First-principles data

At the PBE0@PBE level, LiNCO in Cm shows a calculated electronic band gap of 6.98 eV.

According to optB86b-vdW, an atomically thin sheet of Sn$_2$PtS$_3$Se$_3$ in Cm (1L) (remark: doubtful) has an EA of 4.87 eV.

At the MACE-MPA-0 (machine-learned potential) level, BaSrZr2O6 in Fm-3m shows a mean atomic volume of 15.1 Å^3/atom.

According to AM05, the (001) facet of tetragonal WSi$_2$ (7.8 Å thick layer) has a DOS near E$_F$ (about ±0.2 eV) of 0.614 states/eV per atom.

At the PW91 level, the (010) facet of GaAlP$_2$ in Pmc2$_1$ (6.7 Å thick layer) shows an E$_{vac}$ − E$_{VBM}$ of 5.56 eV.

At the DFT-PBEsol level, the (110) facet of Na$_2$BrCl in P4/mmm (5.8 Å thick layer) shows a γ$_{surf}$ of 0.14 J m-2.

According to DFT-PBEsol, a neutral N vacancy in TaWCN in Pmm2 (32-atom cell) (remark: doubtful) has a DOS near E$_F$ (about ±0.4 eV) of 0.167 states/eV per atom.

According to DFT (LDA), HfZr$_2$TiO$_8$ in I$\bar{4}$ has a mixing energy relative to Hf$_3$TiO$_8$ and Zr$_3$TiO$_8$ in the I$\bar{4}$2m structure of 0.682 meV per atom.

According to PET-MAD-S 1.6 (machine-learned potential), Ta3Mo in Fm-3m has a mean atomic volume of 17.4 Å^3/atom.

According to DFT-PBEsol, the (0001) surface of C40 VSi2 in P6222 (6.3 Å film) has a DOS near E$_F$ (about ±0.2 eV) of 0.811 states/eV per atom, a DOS spin polarization near E$_F$ of -6.38 % and a largest local spin magnetic moment μ$_{spin}$ of 0.807 Bohr magnetons.

At the DFT-PBE level, a (0001) slab of W$_2$Mo$_5$ (~13 Å slab cut parallel to {111} of the cubic parent structure, with Nb occupying the outermost Mo sites) shows a DOS near E$_F$ (about ±0.2 eV) of 0.867 states/eV per atom.

Measurements on BiSeI (Pnma) find an electron affinity of 4.1 eV (film, UPS ionisation energy minus the measured optical gap). At the DFT-r2SCAN level, the (010) facet of BiSeI in Pnma (8.5 Å thick layer) shows an EA of 3.91 eV.

According to PET-OMat-S (machine-learned potential), a neutral vacancy on the antimony sublattice (V$_{Sb}$) (site 1 of 2) in GeSb$_2$SeTe$_3$ in R3m (vs. pure elements, 28 atoms/cell) (remark: doubtful: it includes the strain energy of another functional's geometry) has a formation energy E$_f$ of 0.94 eV.

At the DFT-PBEsol level, a neutral vacancy on the silicon sublattice (V$_{Si}$) in SnGeSi$_2$O$_8$ in C2/m (36 atoms per supercell) (remark: doubtful: the moment doesn't fit the electron count, so bands are partly filled on this k-mesh) shows a total spin moment m$_s$ of the cell of 3.786 Bohr magnetons and a largest local spin magnetic moment μ$_{spin}$ of 0.484 Bohr magnetons.

At the rev-vdW-DF2 level, the (100) surface of Ti2SeS in Imm2 (6.6 Å film) shows an E$_{vac}$ − E$_{VBM}$ of 4.07 eV.

According to WC, an atomically thin sheet of HfSnSe$_3$Te in Cm (1L) (remark: doubtful) has a work function of 5.17 eV.

According to PBE+D3(BJ), the (010) facet of Ga$_2$GeSiO$_7$ in Cm (8.1 Å thick layer) has a γ$_{surf}$ of 1.51 J m-2.

When Bi2Se3 (R-3m) is measured, the formation enthalpy is -33.5 kcal/mol (298 K, high-temperature calorimetry). At the DFT-PBE level, Bi$_2$Se$_3$ in Pnma shows an E$_f$ of -0.36 eV atom⁻¹.

At the DFT-PBE level, an arsenic-for-selenium substitution (As$_{Se}$) (next to 3 W) in WMoSe$_2$S$_2$ in P3m1 (sublattice concentration 1/8) (remark: doubtful: it includes the strain energy of another functional's geometry) shows a substitution energy E$_{sub}$ of 1.51 eV.

At the DFT-PBEsol level, the (001) surface of C54 TiGe2 in Fddd (11.0 Å film) (remark: doubtful: it includes the strain energy of another functional's geometry) shows a γ$_{surf}$ of 1.78 J m-2.

According to DFT-PBE, the (001) facet of TiMo$_2$ in Fmmm (13.1 Å thick layer) has a DOS near E$_F$ (about ±0.2 eV) of 1.036 states/eV per atom.

According to DFT-PBE, an atomically thin sheet of WMoSe$_4$ in Pmma (2 monolayers) has an EA of 3.87 eV.

At the DFT (LDA) level, Mg substituting for In in Sc2InN3 in P-3m1 (under +3% of biaxial strain in the (0001) plane ({111} on the underlying cubic axes), 1 in 4) shows a length of lattice vector a of 3.287 Å, a c-axis lattice parameter of 7.505 Å, an average distance from the impurity site to the 6 nearest atoms of 2.303 Å and a relative change in volume per atom of -0.829 %.

According to DFT-PBE, a phosphorus-for-carbon substitution (P$_{C}$) (next to 3 Nb and 1 Si) in NbSiC$_2$ in R3m (sublattice concentration 1/14) has a length of lattice vector a of 3.211 Å, a c-axis lattice parameter of 17.09 Å, an average distance from the impurity site to the 4 nearest atoms of 2.376 Å and a relative change in volume per atom of 2.632 %.